Simulation summary

Within rVV10, C$_{10}$H$_8$BrSb$_3$O$_2$ (No. 11) is found to have a volume of 14 Å³/atom.
Ru$_3$CuAl$_4$ (No. 47) was studied in PET-OMat-S (machine-learned potential), where its volume equals 13 Å³/atom.
Measurements on PuSe (Fm-3m) find a volume of 24.05 Å³/atom (diffraction). Within DFT (PBEsol), plutonium monoselenide (No. 221) is found to have a volume of 22 Å³/atom.
CdBiP (No. 5) was studied in BEEF-vdW, where its volume equals 30 Å³/atom.
Within hybrid DFT (HSE06), B20 PtAl (P213) (+1% uniaxial strain along [110]) is found to have a volume of 15 Å³/atom.
In experiments on C4H5N2O3P (P21/c), the volume is 10.90 Å³/atom (293 K, diffraction). C$_4$H$_5$N$_2$O$_3$P (No. 14) was studied in PET-MAD-S 1.6+D3(BJ) (machine-learned potential), where its volume equals 10 Å³/atom.
Within hybrid DFT (HSE06), ZnInSnN$_3$ (No. 9) is found to have a volume of 14 Å³/atom.
Experiment gives Ce1 In1 Pd2 (P63/mmc) a volume of 21.32 Å³/atom (diffraction). Within SevenNet-0 (machine-learned potential), cubic Ce1 In1 Pd2 (No. 225) is found to have a volume of 21 Å³/atom.
BiSb$_3$S$_3$Te$_3$ (No. 44) (under an applied pressure of 4 GPa) was studied in DFT (PBEsol), where its volume equals 25 Å³/atom.
NaBaAgSnS$_4$ (No. 82) was studied in DFT (r2SCAN), where its volume equals 26 Å³/atom.
Within SevenNet-l3i5 (machine-learned potential), BaPbCu$_2$Se$_2$F$_2$ (No. 99) is found to have a volume of 20 Å³/atom.
HfZr$_2$PtAu$_2$Al$_3$ (No. 38) was studied in DFT (r2SCAN), where its volume equals 18 Å³/atom.
Experiment gives unstrained WB (I41/amd) a volume of 10.27 Å³/atom (diffraction). beta-tungsten monoboride (uniaxial strain ε = +1.6% along [010]) was studied in DFT (PBEsol), where its volume equals 10 Å³/atom.
In the lab, C20H10N2 (P-1) at ambient pressure shows a volume of 10.24 Å³/atom (100 K, diffraction). Within r²SCAN+D4, C$_{20}$H$_{10}$N$_2$ (No. 2) (under an applied pressure of 6 GPa) (remark: doubtful: the cell isn't fully relaxed) is found to have a volume of 8 Å³/atom.
Within DFT (LDA), Ba$_5$AuZn$_4$ (No. 123) is found to have a volume of 30 Å³/atom.
CoPdB$_2$ (No. 14) was studied in DFT (PBEsol), where its volume equals 9 Å³/atom.
ordered In$_2$Se$_{0.5}$S$_{0.5}$ (No. 166) (under an applied pressure of 4 GPa) was studied in hybrid DFT (HSE06), where its volume equals 24 Å³/atom.
Within rVV10, In$_2$Sb$_4$N$_3$P$_3$ (No. 156) is found to have a volume of 23 Å³/atom.
Within DFT (r2SCAN), NbCo$_3$Si$_5$ (No. 119) is found to have a volume of 13 Å³/atom.
VSn2TaTe7Se (Pm) (at 2 GPa) was studied in vdW-DF2, where its volume equals 32 Å³/atom.
Within DFT (r2SCAN), Mg2ScTiIr2Zn2 (P-4m2) is found to have a volume of 16 Å³/atom.
CoAg$_2$Ni$_6$Cu$_6$ (No. 42) (under an applied pressure of 2 GPa) was studied in PET-OMat-S (machine-learned potential), where its volume equals 12 Å³/atom.
Pb2Cd2SnSe5 (P-1) (at 4 GPa) was studied in DFT (PBEsol), where its volume equals 24 Å³/atom.
C$_7$H$_7$IN$_2$O (No. 2) (under an applied pressure of 2 GPa) was studied in rVV10, where its volume equals 10 Å³/atom.